{"compound": "TaCoAl2 intermetallic", "space_group": "P4/mmm, no. 123", "system": "(110) face, t_film = 10.0 Å", "method": "HSE06 hybrid DFT", "remark": "doubtful", "work function [eV]": 4.4}
{"compound": "mercuric selenide (HgSe)", "space_group": "Cmc2_1, no. 36", "method": "r2SCAN meta-GGA", "bulk modulus [GPa]": 50, "lab value": "HgSe (F-43m): bulk modulus = 50 GPa"}
{"compound": "NiAg2Cu5", "space_group": "R3m", "system": "Li substituting for Cu (site 2 of 5), 20% Li", "method": "r2SCAN meta-GGA", "lattice constant a [Å]": 2.662, "lattice constant c [Å]": 51.51, "mean distance from the doped site to its 12 nearest neighbours [Å]": 2.632, "change in volume per atom [%]": 2.084}
{"compound": "barium hafnium molybdenum oxide Ba2HfMoO6", "space_group": "Fm-3m, no. 225", "system": "V(Hf)^{0} defect, periodic cell with 40 atoms", "method": "optB88-vdW", "density of states within about 0.4 eV of the Fermi level [states/eV per atom]": 0.192, "spin polarisation near the Fermi level [%]": -0.72, "net spin moment of the cell [μB]": 1.025, "largest spin moment on one atom [μB]": 0.404}
{"compound": "barium hexafluorostannate (BaSnF6)", "space_group": "Fm-3m, no. 225", "system": "(001) face, t_film = 13.6 Å", "method": "HSE06 hybrid DFT", "electron affinity [eV]": 2.8}
{"compound": "chromium disilicide (CrSi2)", "space_group": "Fddd, no. 70", "system": "Cr(Si)^{0} defect, periodic cell with 36 atoms", "method": "DFT-LDA", "net spin moment of the cell [μB]": 2.054, "largest spin moment on one atom [μB]": 1.868}
{"compound": "(110) Al2AsBi surface", "space_group": "I-42d, no. 122", "system": "t_film = 8.5 Å", "method": "r2SCAN meta-GGA", "surface energy [J/m2]": 0.6}
{"compound": "Mg2O5Te", "space_group": "C2/c, no. 15", "system": "Mg(Te)^{0} defect, periodic cell with 48 atoms", "method": "optB86b-vdW", "net spin moment of the cell [μB]": 4, "largest spin moment on one atom [μB]": 0.650}
{"compound": "Y4ScAs5", "space_group": "I4/m", "method": "DFT (PBEsol)", "bulk modulus [GPa]": 84}
{"compound": "mercury zinc oxide HgZnO2", "space_group": "R-3m, no. 166", "system": "(11-20) face, t_film = 8.0 Å", "method": "HSE06 hybrid DFT", "electron affinity [eV]": 3.7}
{"compound": "Ba2LaAg6", "system": "(10-10) film, about 7 Å thick ({11-20} on the underlying hexagonal axes), with Au for the outermost Ag", "method": "r2SCAN meta-GGA", "work function [eV]": 2.8}
{"compound": "barium lanthanum silver sulfide BaLaAgS3", "space_group": "Cmcm, no. 63", "system": "Br(S) defect (5-fold site), substituted fraction x = 1/18", "method": "r2SCAN meta-GGA", "substitution energy [eV]": 0.8}
{"compound": "L12 Fe3Ga", "system": "vanadium incorporated on the Fe sublattice, substituted fraction x = 1/24", "method": "DFT (PBEsol)", "remark": "doubtful", "substitution energy [eV]": 0.0}
{"compound": "hafnium vanadium fluoride HfVF6", "space_group": "Fm-3m, no. 225", "method": "r2SCAN meta-GGA", "largest spin moment on one atom [μB]": 2.416}
{"compound": "cesium molybdenum fluoride Cs2MoF6", "space_group": "P-3m1, no. 164", "system": "V(Cs)^{0} defect, vs. pure elements, 27 atoms/cell", "method": "vdW-DF2", "remark": "doubtful: it includes the strain energy of another functional's geometry", "formation energy [eV]": 4.5}
{"compound": "calcium indium sulfide Ca2In2S5", "space_group": "P-3m1, no. 164", "system": "sheet, number of layers: 1", "method": "mTASK", "electron affinity [eV]": 3.6}
{"compound": "Sc4IrCu2Al intermetallic", "space_group": "R-3m, no. 166", "method": "SOGGA11", "density of states within about 0.4 eV of the Fermi level [states/eV per atom]": 0.610}
{"compound": "vanadium tungsten molybdenum germanide VWMoGe6", "space_group": "Fmm2, no. 42", "system": "(100) face, t_film = 7.0 Å", "method": "WC", "remark": "doubtful: it includes the strain energy of another functional's geometry", "surface energy [J/m2]": 1.9}
{"compound": "Cu4Sn3Bi intermetallic", "space_group": "Pmm2, no. 25", "method": "DFT-LDA", "remark": "doubtful: it includes the strain energy of another functional's geometry", "formation energy [eV/atom]": 0.0}
{"compound": "gallium aluminum antimonide Ga4AlSb5", "space_group": "I-4, no. 82", "system": "(100) face, t_film = 19.4 Å", "method": "r2SCAN meta-GGA", "electron affinity [eV]": 4.0}
{"compound": "F4Ge3SiSr4", "space_group": "Pm, no. 6", "method": "HSE06 hybrid DFT", "formation energy [eV/atom]": -2.2}
{"compound": "La8Sb5S3", "space_group": "R-3m", "method": "r2SCAN+D3(BJ)-ATM", "density of states within about 0.4 eV of the Fermi level [states/eV per atom]": 0.377}
{"compound": "(11-20) SSc2Si surface", "space_group": "R-3m, no. 166", "system": "t_film = 9.2 Å", "method": "DFT (PBEsol)", "density of states within about 0.2 eV of the Fermi level [states/eV per atom]": 0.650}
{"compound": "Ge2PtSe2Te2", "space_group": "C2/m, no. 12", "system": "sheet, 3 layers thick", "method": "HSE06+D3", "cleavage energy [J/m2]": 0.3}
{"compound": "Ir3B2", "space_group": "Fdd2", "system": "(010) surface, 9.0 Å film", "method": "DFT-LDA", "calculated band gap [eV]": 0.0}
{"compound": "MgSc3In2 intermetallic", "system": "(110) film, thickness ~8 Å, Al replacing the outermost In atoms", "method": "vdW-DF3-opt2", "density of states within about 0.2 eV of the Fermi level [states/eV per atom]": 1.309}
{"compound": "CaNiSiGe2", "space_group": "I4mm", "system": "(100) surface, 4.2 Å film", "method": "TM", "work function [eV]": 4.2}
{"compound": "chromium gallium selenide CrGaSe3", "space_group": "P2_1/m, no. 11", "system": "sheet, number of layers: 1", "method": "r2SCAN+rVV10", "electron affinity [eV]": 4.8}
{"compound": "zirconium aluminum phosphide Zr6Al2P", "space_group": "P31m, no. 157", "method": "MS1", "density of states within about 0.4 eV of the Fermi level [states/eV per atom]": 0.955}
{"compound": "rutile germania", "space_group": "P4_2/mnm, no. 136", "system": "H(O) defect, substituted fraction x = 1/16", "method": "r2SCAN+rVV10", "substitution energy [eV]": 5.7}
{"compound": "Sn2Ge9Si5", "space_group": "Cm", "system": "Ga substituting for Ge (site 2 of 9), 1 in 27", "method": "r2SCAN meta-GGA", "lattice constant a [Å]": 6.963, "lattice constant b [Å]": 4.020, "lattice constant c [Å]": 26.69, "mean distance from the doped site to its 4 nearest neighbours [Å]": 2.498, "change in volume per atom [%]": -0.176}
{"compound": "PtAl4Ge", "space_group": "P4/mmm", "system": "(101) surface, 13.8 Å film", "method": "DFT-LDA", "calculated band gap [eV]": 0.0}